| Crystal | Space group | Case | Method | Remark | Result | measured |
|---|---|---|---|---|---|---|
| C3 Hf2 N1 Ti2 | R3m | 3 GPa | optB88-vdW | - | D(E) averaged from about 0.2 eV below to about 0.2 eV above EF 0.179 states/eV per atom | - |
| Fe3 Y1 | R-3m | +0.8% isotropic strain within the (0001) plane | PBE | - | net spin moment 1.4 μB/atom | Fe3 Y1 (R-3m): net moment = 1.33 μB/atom (at 2 K, by SQUID magnetometry, on a polycrystal) |
| zinc-blende gallium mononitride | - | - | GW (G₀W₀@PBE) | - | calculated band gap 2.6 eV | band gap = 3.3 eV (zincblende, extrapolated to 0 K) |
| ordered Si0.5Ge0.5 | P3m1 | - | GW (G₀W₀@PBE) | - | calculated band gap 0.8 eV | Si0.5Ge0.5 (alloy, amorphous): optical gap = 1.43 eV (film, hydrogenated a-Si,Ge:H, about 50 at.% Ge, magnetron sputtered, Tauc plot) |
| BaSrMo2O6 | Fm-3m | - | PBEsol | - | calculated band gap 0.0 eV | - |
| Al2 La1 O6 Y1 | I-42m | -1.5% isotropic strain within the (001) plane | PBEsol | - | electron effective mass 0.63 m₀ | - |
| Mn2Fe3Ni7 | Fmmm | +1% biaxial strain in the (001) plane | r2SCAN | - | net spin moment 1.7 μB/atom | - |
| Cu1 Ge1 In2 O6 | P-6m2 | - | LDA+U | - | maximum local spin moment 0.746 Bohr magnetons | - |
| rock-salt burnt lime | Fm-3m | 3 GPa | rigid-ion Morse (force field) | without LO-TO splitting | ω_max(Γ) 415 cm^-1 | CaO (Fm-3m) at ambient pressure: highest zone-centre phonon = 295 cm⁻¹ (infrared dielectric response) |
| VMo2N3 | P-6m2 | +0.8% biaxial strain in the (11-20) plane | PET-OMat-S (machine-learned potential) | - | atomic volume 10 Å³/atom | - |
| Ge1 Hf1 In2 O7 | Cm | -1.5% isotropic strain within the (001) plane | MACE-MPA-0 (machine-learned potential) | - | atomic volume 14 Å³/atom | - |
| ordered Na0.5Li0.5Au | P4/mmm | 2 GPa | PBEsol | - | calculated density 10.89 g/cm³; mean Na-site bond distance (CN = 12) 2.968 angstrom | - |
| 2H-tungsten(IV) selenide | - | 3 GPa | PBE+D3(BJ) | - | εs 14 | WSe2 (P63/mmc) at ambient pressure: static permittivity = 16 (in the basal plane) |
| Al2 Co1 Ru1 | I4/mmm | under uniaxial strain of +2% in the [100] direction, other dimensions fixed | PBEsol | doubtful | D(E) averaged from about 0.2 eV below to about 0.2 eV above EF 0.524 states/eV per atom | - |
| Ga2 In1 P3 | I-4m2 | under uniaxial strain of -2.4% in the [100] direction | PBEsol | - | electron effective mass 0.10 m₀ | - |
| ordered ZnSe0.5Te0.5 | P-4m2 | (100)-plane biaxial strain: +1%, cell clamped out of plane | Stillinger-Weber (force field) | - | ΔE vs. the undeformed cell 2.652 meV atom⁻¹; average in-plane stress (tensile positive) 1.610 GPa | - |
| Ni2B (dinickel boride) | I4/mcm | - | r2SCAN | - | D(E) averaged from about 0.2 eV below to about 0.2 eV above EF 0.545 states/eV per atom | - |
| ordered Sn0.25Si0.75O2 | C2 | - | PBEsol | - | calculated density 2.929 g/cm³; average distance from each atom to its closest neighbor 1.651 angstrom; length of lattice vector a 7.219 angstrom; b 7.182 angstrom; lattice parameter c 7.238 angstrom; ∠(a, c) of the conventional cell 90.41 deg | - |
| Ba2 O9 Sr1 Zr3 | P-3m1 | - | MACE-MPA-0 (machine-learned potential) | - | lowest optical-branch frequency at the BZ center (negative for an imaginary mode) -106.8 cm^-1 | - |
| TiAl2 | Fm-3m | - | LDA | - | formation energy from the elements 0.3 eV per atom | - |
| Al3 As2 P1 | I-4m2 | - | PET-OMat-S (machine-learned potential) | - | atomic volume 23 Å³/atom | - |
| Bi2 Ni1 O6 Si1 | R3 | - | PBE+U | - | calculated band gap 2.8 eV | - |
| Al1 O3 V1 | R3c | nonmagnetic calculation | LDA | - | atomic volume 9 Å³/atom | - |
| In4 N1 Sb3 | P3m1 | - | PET-OMat-S (machine-learned potential) | - | formation energy from the elements 0.2 eV per atom | - |